DFT results

Task: estimate the HSE result for PuPdTlS₃ (Cmcm).
Answer: computed energy band gap 0.5 eV

Q: What does r2SCAN+rVV10 give for SnYRbTe₃ (P2₁/m)?
A: The NN Sn–Te separation is 2.84 angstrom, the NN Y–Te separation is 3.04 angstrom and the NN Rb–Te separation is 3.61 angstrom.

Q: What does r2SCAN+rVV10 give for C8H6O4 (P-1)?
A: The occupation n_2p per C atom is 2.5, the occupied C 2p band centre relative to the VBM is -5.72 eV, the occupation n_1s per H atom is 0.6, the occupied H 1s band centre relative to the VBM is -6.52 eV, the occupation n_2p per O atom is 4.4 and the occupied O 2p band centre relative to the VBM is -5.08 eV.

Q: What does HSE give for LiPt(SO4)2 (C2/m)?
A: The computed energy band gap is 2.6 eV.

Q: What does r2SCAN+rVV10 give for BaZnOTe (P63mc)?
A: The average QTAIM charge of Ba is 1.51 e, the average QTAIM charge of Zn is 0.73 e, the average QTAIM charge of O is -1.38 e and the average QTAIM charge of Te is -0.86 e.

Q: What does r²SCAN give for PtNiYLa (Amm2)?
A: The ρ × λ (worst axis) is 19.3 ×10⁻¹⁶ Ω m².

Q: What does r²SCAN give for Co3GeSi2 (P6/mmm)?
A: The NN Co–Si separation is 2.32 angstrom and the NN Co–Ge separation is 2.43 angstrom.

Task: estimate the r²SCAN result for CrAl₂S₄ (Imma).
Answer: Drude plasma frequency 0.68 eV, rms electron group velocity at EF 2.20 ×10⁵ m/s, ρ0λ product 274 ×10⁻¹⁶ Ω m², min. plasma freq. 0.53 eV, largest principal plasma frequency 0.82 eV and ρ × λ (best axis) 202 ×10⁻¹⁶ Ω m²

Task: estimate the r²SCAN result for Ni₈Sc₃La (P3m1).
Answer: occupation n_5d per La atom 2.9, lanthanum 5d band centre (filled states only, Fermi level at zero) -2.76 eV, occupation n_4f per La atom 0.3, lanthanum 4f band centre (filled states only, Fermi level at zero) -1.90 eV, occupation n_3d per Sc atom 1.9 and scandium 3d band centre (filled states only, Fermi level at zero) -2.30 eV

Task: estimate the r2SCAN+rVV10 result for SnAu₂BaSe₄ (I222).
Answer: valence-band separation Ev1 − Ev2 1.21 eV

Q: What does r²SCAN give for Ta₃MnMg₄N₈ (R-3m)?
A: The ε2^inter(0.5 eV) is 10, the ε2^inter(0.75 eV) is 5.2, the ε2^inter(1 eV) is 3.4, the ε2^inter(1.25 eV) is 1.2, the ε2^inter(1.5 eV) is 1.3 and the ε2^inter(2 eV) is 2.2.

Task: estimate the r²SCAN result for clathrate-I elemental silicon.
Answer: average QTAIM charge of Si 0.00 e

Task: estimate the r2SCAN+rVV10 result for ZrScBa₂Se₆ (Fm-3m).
Answer: mean Bader atomic volume of barium 29.4 Å³, mean Bader atomic volume of scandium 10.0 Å³, mean Bader atomic volume of zirconium 12.6 Å³ and mean Bader atomic volume of selenium 33.8 Å³

In the lab, PdSe (P42/mbc) shows a volume of 19.50 Å³/atom (153 K, diffraction).
Task: estimate the r²SCAN result for PdSe (palladium monoselenide) (P4₂/mbc).
Answer: V/N 20 Å³/atom

Q: What does r²SCAN give for Ba4(HF2)(PF6)3F4 (P-1)?
A: The 44 component of the elastic stiffness tensor in Voigt notation is 13.4 GPa, the 55 component of the elastic stiffness tensor in Voigt notation is 9.2 GPa, the 66 component of the elastic stiffness tensor in Voigt notation is 13.5 GPa, the 14 component of the elastic stiffness tensor in Voigt notation is 0.2 GPa, the 15 component of the elastic stiffness tensor in Voigt notation is -1.9 GPa and the 16 component of the elastic stiffness tensor in Voigt notation is 2.3 GPa.

Q: What does r2SCAN+U give for Sr2V3O8 (C2/m)?
A: The 44 component of the elastic stiffness tensor in Voigt notation is 51.2 GPa, the 55 component of the elastic stiffness tensor in Voigt notation is 66.6 GPa, the 66 component of the elastic stiffness tensor in Voigt notation is 25.5 GPa, the 15 component of the elastic stiffness tensor in Voigt notation is 6.6 GPa, the 25 component of the elastic stiffness tensor in Voigt notation is 3.2 GPa and the 35 component of the elastic stiffness tensor in Voigt notation is -7.1 GPa.

Q: What does r2SCAN+U+rVV10 give for SrMnCl5 (C2/c)?
A: The effective hole mass mh parallel to [101] is 0.61 m_0, the hole effective mass at 4° from [10−1] is 15 m_0 and the m*h,b is 27 m_0.

Task: estimate the r2SCAN shifted to the HSE06 gap result for Hf₂ON₂ (P1).
Answer: real part of the refractive index at 589 nm with the electric field 54° off the b axis 2.57, real part of the refractive index at 589 nm with the electric field 36° off the b axis 2.58 and n(589 nm) at 25° from c 2.58

Q: What does r²SCAN give for Cr₂W (Fd-3m)?
A: The wavelength of the dip in reflectivity is 740 nm and the reflectivity at the bottom of the spectral dip is 58 %.

Q: What does r²SCAN give for PtNi₂Sc₈ (C2/m)?
A: The orbital-resolved DOS at EF for Sc 3d (eV⁻¹ per Sc atom) is 0.62, the orbital-resolved DOS at EF for Ni 3d (eV⁻¹ per Ni atom) is 0.27 and the orbital-resolved DOS at EF for Pt 5d (eV⁻¹ per Pt atom) is 0.090.

Q: What does r²SCAN give for Rh₈La₄P₉ (Cmcm)?
A: The formation energy per atom is -1.2 eV per atom.

Q: What does r2SCAN+U give for Cr₂Al₇Y₂Ca₄SiO₂₄ (P1)?
A: The formation energy per atom is -3.2 eV per atom.

Task: estimate the r2SCAN+rVV10 result for U₂MgK₂Te₆ (C2/m).
Answer: principal EFG component Vzz at the K site -0.99 ×10²¹ V/m², quadrupole asymmetry parameter for potassium 0.02, magnitude of the K quadrupole coupling constant 1.44 MHz, K NQR frequency ν_NQR (highest line) 0.721 MHz, principal EFG component Vzz at the Mg site -0.12 ×10²¹ V/m² and quadrupole asymmetry parameter for magnesium 0.40

Task: estimate the HSE result for C₄H₄N₆ (Fdd2).
Answer: computed energy band gap 5.6 eV